Computed values

[PET-MAD-S 1.6 (machine-learned potential)] NaAgO (F-43m), (001) biaxial strain, ε = +2%: lowest optical phonon frequency at Γ (imaginary shown as negative) = 101.7 cm⁻¹
[PET-OMat-S (machine-learned potential)] Hf₂ZrTiO₈ (Cm), uniaxially strained by +3% along [001], zero transverse strain: elastic strain energy = 11.86 meV per atom, uniaxial normal stress (compression negative) = 8.604 GPa
[PBEsol] cubic lanthanum aluminate, (111) biaxial strain, ε = +4.5%: atomic volume = 11.6 Å3/atom [experimental value: unstrained LaAlO3 (Pm-3m): volume = 11.08 Å³/atom (diffraction)]
[PET-OMAD-S (machine-learned potential)] beta-LiAl (Fd-3m), +3% uniaxial strain along [001], other dimensions held: lowest optical phonon frequency at Γ (imaginary shown as negative) = 247.4 cm⁻¹